Calculated properties

Calculations on CuFeS₂ (space group I-42d) (geometry optimized with r2SCAN) with HSE06 yield a calculated smallest valence-to-conduction band separation at the same k-point of 1.71 eV. In experiments on CuFeS2 (I-42d), the smallest direct gap is 0.76 eV (film, spectroscopic ellipsometry).

Calculations on C15 SmRh₂ with BEEF-vdW yield a volume of 18.7 Å3/atom. Experimentally, it has a volume of 17.86 Å³/atom (diffraction).

Calculations on cubic RbBH₄ (space group F-43m) with rVV10 yield a bulk elastic modulus of 16 GPa. Experiment gives RbBH4 (Fm-3m) a bulk modulus of 14.5 GPa.

With revPBE, we obtain for pyrite-type NiS₂ (space group Pa-3) a Ni spin moment of 0.80 μ_B. In experiments on it, the ordered moment is 1.17 μB (for Ni, 4.2 K, neutron powder diffraction).

With MS2, we obtain for K₃NaSn₃Se₈ (space group P4/nbm) a unit-cell parameter a of 8.199 Å and a lattice parameter c of 13.818 Å.

With rVV10, we obtain for NaInO₂ (space group R-3m) a volume of 12.9 Å3/atom.

With PBE, we obtain for Fe2CoGa (space group F-43m) a unit-cell parameter a of 5.730 Å.

Calculations on Ca₂N (space group R-3m) with AM05 yield a ΔH_f of -0.76 eV/atom.

Calculations on H4B2O4 (space group P21/c) with PBE+D3 yield a ΔH_f of -1.39 eV/atom. When H4B2O4 (phase not stated) is measured, the formation enthalpy is -1.461 eV/atom (single crystal, 298.15 K, solution reaction calorimetry).

With RPA, we obtain for MgO (space group Fm-3m) (on the r2SCAN structure) a bulk elastic modulus of 167 GPa. As measured, MgO (Fm-3m) has a bulk modulus of 160.3 GPa (ground-state structure, not zinc-blende).

Calculations on rock-salt VN (space group Fm-3m) with revPBE yield a V spin moment of 0.48 μ_B.

Calculations on K₂WO₄ (space group C2/m) with AM05 yield a calculated band-gap energy of 4.68 eV.

With HSEsol, we obtain for B11 TiAu a ΔH_f of -0.45 eV/atom.

Calculations on A15 Nb₃Pb (space group Pm-3n) with PBE yield a volume of 19.4 Å3/atom. In experiments on it, the volume is 18.30 Å³/atom (diffraction).

Calculations on Ba₃InS₄Cl (space group I4/mcm) with PBE+D3 yield a calculated smallest valence-to-conduction band separation at the same k-point of 2.93 eV.

Calculations on zinc-blende CuI (r2SCAN+rVV10 optimized structure) with HISS yield a calculated band-gap energy of 3.23 eV. In the lab, it shows a band gap of 2.95 eV (298 K).

Calculations on Ba₃GeS₅ (space group Pnma) with r2SCAN+D4 yield a unit-cell parameter a of 12.044 Å, a b lattice parameter of 9.572 Å and a lattice parameter c of 8.629 Å. In the lab, Ba3GeS5 (Pnma) shows a = 12.053, b = 9.55, c = 8.598 Å (296 K, diffraction, on the paper's own axes).

With revPBE, we obtain for CoGa₃ (space group P4₂/mnm) a net spin moment of 0.00 Bohr magnetons per atom.

With LDA, we obtain for ZrSi₂ (space group Cmcm) a bulk elastic modulus of 141 GPa.

With LDA, we obtain for stannite Cu₂CoSnS₄ (remark: without LO-TO splitting) an ω_max(Γ) of 361 cm⁻¹.

With vdW-DF2, we obtain for SrMn₂As₂ (space group P-3m1) a unit-cell parameter a of 4.359 Å and a lattice parameter c of 7.409 Å. Experimentally, it has a = 4.29, c = 7.24 Å (trigonal, corrugated honeycomb Mn layers, single crystal, 5 K, single-crystal neutron diffraction).

With PBE+D3, we obtain for α-WB a volume of 10.2 Å3/atom. Measurements on it find a volume of 10.27 Å³/atom (diffraction).

Calculations on rock-salt LiBr with AM05 yield a unit-cell parameter a of 5.473 Å. Measurements on it find a = 5.49 Å (298 K).

With PBE0, we obtain for Cr3Ir (space group Pm-3n) a volume of 14.3 Å3/atom. In experiments on it, the volume is 12.85 Å³/atom (diffraction).